| Crystal | Symmetry | System | Functional | Result | lab value |
|---|---|---|---|---|---|
| CdTl₂Te₄ | I-4 | - | r²SCAN+rVV10 | bulk elastic modulus 27 GPa | - |
| InNi₂Lu₆ | Immm | - | r2SCAN meta-GGA | formation energy from the elements -0.38 eV atom⁻¹ | - |
| Ca₅O₈Cl₂ | C2 | - | r2SCAN meta-GGA | formation energy from the elements -2.25 eV atom⁻¹ | - |
| KBiTc2O6 | R3 | - | HSE06+D3 | formation energy from the elements -1.51 eV atom⁻¹ | - |
| SnTh₃Ge | Cmmm | - | r2SCAN meta-GGA | bulk elastic modulus 82 GPa | - |
| TiClF₂ | Cm | - | r²SCAN+U | theoretical direct band gap 1.63 eV | - |
| Fe₉Ti₃Si₄ | Pm-3m | - | DFT (PBE) | D_calc 6.94 g cm⁻³; decomposition energy ΔEd (compound minus competing phases) 17 meV atom⁻¹; atomization energy per atom 5.47 eV atom⁻¹; DOS at the Fermi level 0.24 per eV per atom | - |
| LiAsO3 | R3c | - | r2SCAN meta-GGA | magnetic moment per atom 0.00 μ_B/atom | - |
| Ru₃Ta₄B₃ | P6₃mc | - | DFT (PBEsol) | mean atomic volume 12.8 A^3/atom | - |
| TlCaBr3 | Cmcm | - | an optimally tuned hybrid with spin-orbit coupling | theoretical Eg 5.54 eV | - |
| TaAgO₃ | Cmcm | - | r²SCAN+rVV10 | mean atomic volume 12.9 A^3/atom | TaAgO3 (R3c): volume = 12.10 Å³/atom (diffraction) |
| Pb2BrCl3 | Pmn21 | - | r²SCAN with spin-orbit coupling | r²SCAN-calculated overall uniaxial share of spin polarisation at the conduction band edge 70 %; r2SCAN VBM valley splitting 0.000 meV | - |
| HgCdSe2 | P-4m2 | - | HSE06 hybrid DFT | theoretical direct band gap 0.64 eV | - |
| LiMnVF6 | P42nm | - | r²SCAN+U | average deinsertion voltage Vav (100% of Li removed) 4.26 V | - |
| NbZrSr₂O₆ | P2₁/c | bands: r2scan | constrained RPA (on r²SCAN's bands without spin) | U_cRPA (frontier d bands) 2.6 eV; constrained-RPA Hund's rule coupling in the frontier d manifold 0.23 eV; U_cRPA/W for the frontier d states 1.53; energy cost of moving an electron between two ions divided by the hopping broadening of its orbitals 1.20 | - |
| Fe₂AcKO₆ | Fm-3m | - | r²SCAN+U | mean atomic volume 11.7 A^3/atom | - |
| SrLiSi₃ | I4mm | - | r2SCAN meta-GGA | D_calc 3.09 g cm⁻³; atomization energy per atom 3.69 eV atom⁻¹; DOS at the Fermi level 0.20 per eV per atom | - |
| Au₂Hg₃S₄ | Pban | - | r²SCAN+rVV10 | formation energy from the elements -0.13 eV atom⁻¹ | - |
| Pb₆Tl₂Te₇ | Fm-3m | - | r²SCAN+rVV10 | modulus of elasticity in shear 14 GPa; E 36 GPa | - |
| LiCuSc2Se4 | R-3m | - | r²SCAN+rVV10 | theoretical direct band gap 1.18 eV | - |
| Tl₃BO₃ | P6₃/m | - | DFT (PBE) | mean atomic volume 21.5 A^3/atom | volume = 20.09 Å³/atom (diffraction) |
| FeMnO₂ | P-4m2 | - | r²SCAN+U | magnetic moment per atom 0.25 μ_B/atom | - |
| Ga₁₂O₁₇ | P6₃/mmc | - | r2SCAN meta-GGA | formation energy from the elements -1.97 eV atom⁻¹ | - |
| RuNa₂O₃ | C2/m | - | r2SCAN meta-GGA | D_calc 4.86 g cm⁻³; decomposition energy ΔEd (compound minus competing phases) -14 meV atom⁻¹; atomization energy per atom 4.36 eV atom⁻¹ | - |
| zircon-type ScPO₄ | - | - | DFT (PBE) | modulus of elasticity in shear 76.9 GPa; E 196 GPa | - |
| AlAuAc₂ | Fm-3m | - | r2SCAN meta-GGA | mean atomic volume 31.0 A^3/atom | - |
| BaLa3O4N | Cmc21 | - | DFT (PBE) | mean atomic volume 18.9 A^3/atom | - |
| GaMoB | Cmmm | - | r2SCAN meta-GGA | formation energy from the elements -0.29 eV atom⁻¹ | - |
| Cu2HgO4 | I41/a | - | DFT (PBE) | magnetic moment per atom 0.00 μ_B/atom | - |
| Fe₄BaKAs₄ | Cmmm | - | r2SCAN meta-GGA | mean atomic volume 21.4 A^3/atom | - |
| laffittite (HgAgAsS₃) | - | - | DFT (PBE) | D_calc 5.62 g cm⁻³; decomposition energy ΔEd (compound minus competing phases) 7 meV atom⁻¹; atomization energy per atom 2.61 eV atom⁻¹ | density = 6.11 g/cm³ (laffittite) |
| LiNbIrIn | F-43m | - | r2SCAN meta-GGA | mean atomic volume 15.9 A^3/atom | - |